| formula | symmetry | case | method | remark | V/N [Å³ per atom] | experiment |
|---|---|---|---|---|---|---|
| B2 AuMn | - | - | PET-OMat-S (machine-learned potential) | not the ground state | 16.6 | - |
| ordered Ba₀.₅Sr₀.₅TiO₃ | R3m | - | rigid-ion Morse (force field) | doubtful | 12.5 | - |
| MgCd₃Zn₂O₆ | P3m1 | - | SevenNet-l3i5 (machine-learned potential) | - | 14.6 | - |
| BeZnO₂ | P3m1 | -1% uniaxial strain along [1-100] | PET-OMAD-S+D3(BJ) (machine-learned potential) | - | 9.0 | - |
| AlB₅P₆ | P-6m2 | - | PET-OMAD-S+D3(BJ) (machine-learned potential) | - | 16.4 | - |
| clinoenstatite (MgSiO3) | P21/c | +0.8% biaxial strain in the (010) plane | r2SCAN | - | 10.5 | unstrained MgSiO3 (P21/c): volume = 10.61 Å³/atom (diffraction) |
| RuSi | F-43m | - | PBE | - | 18.8 | - |
| InGaO₃ | R32 | - | PBEsol | - | 11.1 | InGaO3 (P63/mmc): volume = 11.42 Å³/atom (diffraction) |